Calculated properties

TASK gives TaNa$_3$Se$_4$ (space group I$\bar{4}$2m, #121) (under an applied pressure of 1.5 GPa) a calculated smallest direct gap of 3.575 eV.
WC gives BaLuO6I (space group P312) a calculated smallest direct gap of 1.508 eV.
r²SCAN predicts that InAgSTe (space group I2$_1$2$_1$2$_1$, #24) has a calculated smallest direct gap of 0.700 eV.
GGA-PBEsol gives CaBaSe$_2$ (space group R$\bar{3}$m, #166) a calculated smallest direct gap of 2.248 eV.
When BP (F-43m) is measured, the smallest direct gap is 4.25 eV (film, photo- and electroreflectance). HISS gives wurtzite BP (space group P63mc) (-2.4% uniaxial strain along [0001]) a calculated smallest direct gap of 3.907 eV.
DSH+SOC gives LuLa$_3$O$_6$ (space group P3m1, #156) (+3.6% [0001] uniaxial strain, lateral dimensions fixed) a calculated smallest direct gap of 6.612 eV.
GAM predicts that SrCsCO$_3$F (space group P$\bar{6}$m2, #187) (-0.75% biaxial strain parallel to (11$\bar{2}$0)) has a calculated smallest direct gap of 4.132 eV.
HSE predicts that Hf$_3$Ge$_3$N$_8$ (space group R$\bar{3}$m, #166) (-3% biaxial strain parallel to (11$\bar{2}$0)) has a calculated smallest direct gap of 2.717 eV.